Computed values

Compound	Symmetry	System	Theory	Calculated electronic band gap [eV]	observed
argutite (GeO<sub>2</sub>)	-	uniaxial ε_[100] = +1.6%, ε<sub>⊥</sub> = 0	WC	1.40	unstrained GeO2 (rutile, P42/mnm): band gap 4.68 eV
ordered Sc<sub>0.75</sub>In<sub>0.25</sub>N	C2/m, monoclinic	-	GLLB-SC	2.58	-
rock-salt TaC	Fm-3m	+2.25% biaxial strain in the (110) plane, other dimensions held	LDA	0.00	-
AlB<sub>3</sub>N<sub>4</sub>	Imm2, orthorhombic	under an applied pressure of 6 GPa	r²SCAN+D3(BJ)	3.45	-
epsilon-FeSi	P2<sub>1</sub>3, cubic	-	HSE06	1.51	band gap 0.06 eV (cubic, single crystal, electrical resistivity)
ordered GeS<sub>0.5</sub>Se<sub>0.5</sub>	-	2D sheet, biaxial strain ε<sub>∥</sub> = +1.5%	HSE06	1.65	-
MgGa<sub>2</sub>GeN<sub>4</sub>	I-4, tetragonal	+1.5% equibiaxial strain in (001)	HSE06@PBE	3.16	-
BaNb<sub>2</sub>V<sub>2</sub>O<sub>11</sub>	R-3m, rhombohedral	-	HSE06	3.49	-
ordered Mg<sub>0.5</sub>Zn<sub>0.5</sub>Se	P6<sub>3</sub>mc, hexagonal	-	PBEsol	1.56	-
Cu<sub>2</sub>Se	Cmcm, orthorhombic	fixed Cu<sub>2</sub>S cell	revPBE	0.00	unstrained Cu2Se (α, Fm-3m): band gap 1.25 eV
ordered ZnS<sub>0.2</sub>Se<sub>0.4</sub>Te<sub>0.4</sub>	R3m, rhombohedral	-	PBE	0.45	-
LiZnC<sub>12</sub>	P6/mmm, hexagonal	+1.6% equibiaxial strain in (11-20)	PBE	0.00	-
RbNi4In6	P-6m2	on the lattice of RbAu4In6	r2SCAN	0.00	-
AlBN<sub>2</sub>	Cm, monoclinic	-	mBJ	3.86	-
Au₂GaScSe₄	P3̄m1	-	PBEsol	0.00	-
ordered Ge<sub>0.75</sub>Sn<sub>0.25</sub>S<sub>2</sub>	P-4m2, tetragonal	fixed Hf<sub>3</sub>SnS<sub>8</sub> cell	rev-vdW-DF2	0.00	-
WRu<sub>3</sub>O<sub>8</sub>	Pmmm, orthorhombic	-	TPSS	0.00	-
Ta<sub>5</sub>MoC<sub>3</sub>N<sub>3</sub>	P3m1, trigonal	-	TPSS	0.00	-
ordered Ba<sub>0.5</sub>Ca<sub>0.5</sub>HfO<sub>3</sub>	Fm-3m, cubic	fixed BaCaTi<sub>2</sub>O<sub>6</sub> cell	HSE03	5.21	-
FeCoB2	I-4m2	-1% uniaxial strain along [100]	PBEsol	0.00	-
wurtzite CdS	P6<sub>3</sub>mc, hexagonal	-	HSE06@PBE	2.12	band gap 2.4 eV (bulk)
CoAg<sub>2</sub>Cu	P2/m, monoclinic	-	optB88-vdW	0.00	-
CuSbCl<sub>4</sub>	C2/m, monoclinic	-	PBE+D3(BJ)	0.61	-
Fe<sub>3</sub>C<sub>4</sub>	Fd-3m, cubic	-	PBE	0.00	-
PdFeCoNi	Pmmm, orthorhombic	-	PBE	0.00	-
Cd<sub>3</sub>In<sub>2</sub>GeO<sub>8</sub>	Cm, monoclinic	-	PBE	0.38	-
HfGe<sub>2</sub>SiO<sub>8</sub>	Imm2, orthorhombic	under an applied pressure of 4 GPa	LAK	3.49	-
ordered InGa<sub>0.5</sub>Al<sub>0.5</sub>O<sub>3</sub>	P-6m2, hexagonal	-	HSE06@PBE	3.18	-
rutile-type CaBr<sub>2</sub>	-	under an applied pressure of 1 GPa	HSE06@PBE	5.81	-
smithsonite (ZnCO3)	R-3c	-3% biaxial strain in the (10-10) plane	HSE06@PBE	5.74	-
TiSi<sub>2</sub>O<sub>6</sub>	C2, monoclinic	-	mBJ	4.91	-
ordered GaTe<sub>0.5</sub>Se<sub>0.5</sub>	P6<sub>3</sub>mc, hexagonal	-	GW (G0W0@PBE)	1.11	GaTe0.5Se0.5 (alloy, monoclinic, C2/m): band gap 1.8 eV (nanostructure, photoluminescence)